Computed values

- beta-cristobalite SiO2 in I-42d, under biaxial strain of +0.5% in the (001) plane: GW (G₀W₀@PBE) calculated direct band gap 8.822 eV; vs experimental value: unstrained SiO2 (P42/mnm): optical gap 8.75 eV (single crystal, 290 K, optical absorption threshold)
- zinc-blende SiGe, +3.38% shear deformation between [110] and [001]: HSE06@PBE calculated direct band gap 2.188 eV
- zinc-blende BP: PBE0@PBE calculated direct band gap 4.983 eV; vs experimental value: BP (F-43m): smallest direct gap 4.25 eV (film, photo- and electroreflectance)
- SnHf2N4 in Imma: LDA calculated direct band gap 1.503 eV